| compound | space group | system | theory | result | lab value |
|---|---|---|---|---|---|
| Zr7P4 | C2/m | - | DFT-r2SCAN | elastic constant (C44) 97.4 GPa; elastic constant (C55) 85.2 GPa; elastic constant (C66) 89.8 GPa; elastic constant (C15) -1.1 GPa; elastic constant (C25) 2.5 GPa; elastic constant (C35) 6.3 GPa | - |
| Cs$_2$SeI$_4$ | I4/mmm, tetragonal | - | r²SCAN+rVV10 shifted to the HSE06 gap | refractive index at long wavelengths 2.13; electronic permittivity 4.53; refractive index at 589 nm 2.35; birefringence at long wavelengths 0.598; birefringence at 589 nm 0.853; onset of direct absorption at 1 per μm 2.94 eV | - |
| BTON | P4mm, tetragonal | - | DFT-r2SCAN | calculated least direct gap 1.88 eV; calculated band gap with spin-orbit coupling 1.75 eV | BaTaO2N (cubic perovskite, Pm-3m): band gap = 1.8 eV (powder, diffuse reflectance) |
| Al$_2$Ir$_3$Nb | P4/mmm, tetragonal | 193Ir Mössbauer effect | DFT-r2SCAN | mean isomer shift against Ir metal 0.19 mm/s | - |
| Pt$_4$Pd$_3$Ge | I4/mmm, tetragonal | - | DFT-r2SCAN | states at Fermi level with spin-orbit coupling 0.98 per eV per atom | - |
| VCs$_3$F$_6$ | R$\bar{3}$m, rhombohedral | - | r²SCAN+U | energy above hull 0.0 meV/atom; density 4.26 g/cm³ | - |
| α-eucryptite (AlLiSiO$_4$) | R3, rhombohedral | - | DFT-r2SCAN | electron effective mass 0.51 m_e | - |
| Ni$_5$UGe$_3$ | Pnma, orthorhombic | - | DFT-r2SCAN | formation energy -0.40 eV/atom | - |
| MoTi$_3$ | Fm$\bar{3}$m, cubic | - | DFT-r2SCAN | reflectance (450 nm) 48 %; reflectance (550 nm) 52 %; reflectance (633 nm) 53 %; reflectance (650 nm) 54 % | - |
| AlEr | Pbcm, orthorhombic | - | DFT-r2SCAN | absorption of a small sphere in water (400 to 700 nm) 17 μm²/μm³; absorption of a small sphere in water (700 to 1350 nm) 4.6 μm²/μm³ | - |
| ZnIn2Ga3 | Cm | - | DFT-r2SCAN | field gradient Vzz (Zn) -2.76 ×10²¹ V/m²; field gradient's asymmetry (Zn) 0.30; quadrupole coupling size (Zn) 8.14 MHz; highest NQR line (Zn) 2.40 MHz | - |
| Ba2IrPt3Sn4 | P-4m2 | - | DFT-r2SCAN | electrons per atom (filled shells, Sn 5s) 1.5; band centre from the Fermi level (filled shells, Sn 5s) -7.61 eV; electrons per atom (filled shells, Sn 5p) 2.9; band centre from the Fermi level (filled shells, Sn 5p) -3.21 eV | - |
| LaRu2GeAs | I4mm | 99Ru Mössbauer spectrum | DFT-r2SCAN | isomer shift against Ru metal (Ru) -0.52 mm/s; quadrupole coupling (Ru) 0.09 mm/s; field gradient Vzz (Ru) 1.20 ×10²¹ V/m²; field gradient's asymmetry (Ru) 0.83 | - |
| Bi$_2$CaO$_4$ | C2/m, monoclinic | - | DFT-r2SCAN | elastic constant (C44) 39.2 GPa; elastic constant (C55) 33.2 GPa; elastic constant (C66) 17.1 GPa; elastic constant (C15) -5.5 GPa; elastic constant (C25) -0.7 GPa; elastic constant (C35) -19.5 GPa | - |
| ordered CaGa$_{1.5}$Al$_{0.5}$ | Fmmm, orthorhombic | - | DFT-r2SCAN | unscreened plasma energy of free electrons 4.30 eV; least unscreened plasma energy over polarisations 4.01 eV; lowest plasmon 1.26 eV; width of clear window above plasmon 0.00 eV; sunlight absorbed by an opaque piece 49 %; daylight through a 10 nm film 31 % | - |
| NbTa$_9$SeS$_3$ | P4mm, tetragonal | - | r²SCAN+rVV10 | electrons per atom (filled shells, Ta 5d) 4.0; band centre from the Fermi level (filled shells, Ta 5d) -2.32 eV; electrons per atom (filled shells, Nb 4d) 4.3; band centre from the Fermi level (filled shells, Nb 4d) -3.05 eV; electrons per atom (filled shells, Se 4p) 4.3; band centre from the Fermi level (filled shells, Se 4p) -5.10 eV | - |
| InYb$_2$ | Pnma, orthorhombic | - | DFT-r2SCAN | colour CIELAB (L*) 80; colour CIELAB (a*) 0.00; colour CIELAB (b*) 1; colour CIELAB (C*) 1 | - |
| SrRhSi2 | Cmcm | - | DFT-r2SCAN | states at the Fermi level 0.32 per eV per atom | - |
| WKF$_6$ | Immm, orthorhombic | - | r²SCAN+U | sizes of spin moments (with spin-orbit coupling, W) 0.43 μB; net spin moment (with spin-orbit coupling) 0.96 μB per formula unit | - |
| AlAu$_5$Ag$_4$ | P4/mmm, tetragonal | - | DFT-r2SCAN | mean Bader basin volume (Ag) 16.0 Å³; mean Bader basin volume (Au) 20.3 Å³; mean Bader basin volume (Al) 5.9 Å³ | - |
| Pd$_5$Rh | Cmmm, orthorhombic | - | DFT-r2SCAN | absorption of a small sphere in water (400 to 700 nm) 13 μm²/μm³; absorption of a small sphere in water (700 to 1350 nm) 2.7 μm²/μm³ | - |
| Fe$_2$ZrSiC | Cmcm, orthorhombic | - | DFT-r2SCAN | nearest neighbours (Fe–C) 1.80 Å; nearest neighbours (Fe–Si) 2.31 Å; nearest neighbours (Zr–C) 2.46 Å | - |
| BaAu4Sn | C2/m | - | DFT-r2SCAN | interband ε2 (3 eV) 8.3; interband ε2 (5 eV) 5.2 | - |
| BaCuO$_4$ | P$\bar{1}$, triclinic | - | DFT-HSE06 | calculated band gap 2.58 eV | - |